DFT results

Calculations on monoclinic yttrium gallium copper oxide (Y3GaCu4O8) (C2/m, no. 12) with r2SCAN meta-GGA yield a V/N of 14 A^3/atom.

Calculations on rhombohedral Ca-Ga-Al compound Ca4Ga2Al (R-3m, no. 166) with PET-MAD-S 1.6 (machine-learned potential) yield a V/N of 28 A^3/atom.

With SG4, we obtain for Bi2Ge2O7 (C2/m) a V/N of 15 A^3/atom.

With SevenNet-l3i5 (machine-learned potential), we obtain for trigonal barium strontium tantalum oxide (BaSr4Ta4O15) (P3m1, no. 156) a V/N of 14 A^3/atom.

With PET-OMat-S (machine-learned potential), we obtain for orthorhombic Mg-Cu compound Mg2Cu (Fddd, no. 70) a V/N of 18 A^3/atom. When it is measured, the volume is 18.22 Å³/atom (diffraction).

Calculations on tetragonal La-Ag-Au compound La4Ag3Au (P4/mmm, no. 123) with PET-OMat-S (machine-learned potential) yield a V/N of 28 A^3/atom.

With r2SCAN meta-GGA, we obtain for rhombohedral Rh-Al-Ga compound Rh8AlGa7 (R3, no. 146) a V/N of 14 A^3/atom.

Calculations on CoNiPt2 (P-1) with DFT (PBEsol) yield a V/N of 13 A^3/atom.

With r2SCAN meta-GGA, we obtain for hexagonal Sr-Ti-Sn compound SrTiSn3 (P6_3/mmc, no. 194) a V/N of 27 A^3/atom.

Calculations on RuRh3 (Pm-3m) with MACE-MPA-0 (machine-learned potential) yield a V/N of 14 A^3/atom.

Calculations on trigonal Ba-Sr-Zn-In compound BaSrZn6In (P3m1, no. 156) with HSE06 hybrid DFT yield a V/N of 23 A^3/atom.

With PET-OMat-S (machine-learned potential), we obtain for monoclinic V-Ir-Ni compound VIr8Ni2 (C2/m, no. 12) a V/N of 14 A^3/atom.

With PET-OMat-S (machine-learned potential), we obtain for monoclinic chromium phosphide (CrP4) (C2/c, no. 15) a V/N of 15 A^3/atom.

With DFT-LDA, we obtain for cubic W-Fe compound WFe3 (Pm-3m, no. 221) (remark: doubtful) a V/N of 11 A^3/atom.

With PET-OMat-S (machine-learned potential), we obtain for monoclinic Mg2HgZnSe3S (Cm, no. 8) a V/N of 26 A^3/atom.

Calculations on orthorhombic SrYAgSSe2 (Cmcm, no. 63) with r2SCAN meta-GGA yield a V/N of 25 A^3/atom.